Calculated properties

tetragonal KLaTa2O6 [P4/mmm, No. 123] was studied in SevenNet-l3i5 (machine-learned potential) (remark: without LO-TO splitting), where its maximum zone-center phonon frequency (no LO-TO splitting) equals 673 cm⁻¹.
Within PBE, 6H-silicon carbide is found to have a volume per atom of 10 A^3/atom. In experiments on it, the volume is 10.36 Å³/atom (6-layer polytype, diffraction).
Within PBE, trigonal Ga2AlP2As [P3m1, No. 156] is found to have a bulk elastic modulus of 73 GPa.
zinc-blende vanadium nitride was studied in LDA, where its magnetic moment equals 0.0 μB/atom.
Within HSE06@PBE, zinc-blende cadmium selenide is found to have a theoretical minimum direct energy gap of 1.373 eV. As measured, it has a band gap of 1.7 eV (sphalerite, 300 K, direct).
Within PET-OMat-S (machine-learned potential), tetragonal bismuth nickelate [P4mm, No. 99] is found to have a volume per atom of 12 A^3/atom.
Within PBE, Sc4InB2N7 [Cm] (+0.5% biaxial strain in the (001) plane) is found to have an average electron effective mass of 0.69 m_e.
Within LDA, Y4Bi3Sb [Pm-3m] (+1.5% shear strain between [110] and [001]) is found to have a theoretical Eg of 0.0 eV.
Within PBE, Cs2SnCdI6 [P4/m] (+0.75% biaxial strain in the (100) plane) is found to have a c of 6.401 Å, a density of 4.496 g/cm³, an average nearest-neighbor distance of 3.249 Å, a shortest center-to-vertex distance in the Sn coordination polyhedron of 3.165 Å, a first-shell Sn bond distance (max.) of 3.200 Å and an ε⊥ (normal to the (100) plane) of -0.821 %.
Within PBEsol, tetragonal Ba2ZrTe4 [I4/mmm, No. 139] (-2.4% biaxial strain in the (001) plane) is found to have a volume per atom of 36 A^3/atom.
hexagonal Mn2SnSi [P-6m2, No. 187] was studied in LDA, where its magnetic moment equals 0.8 μB/atom.
K3As5O9 [P31m] was studied in PBE, where its average electron effective mass equals 0.67 m_e.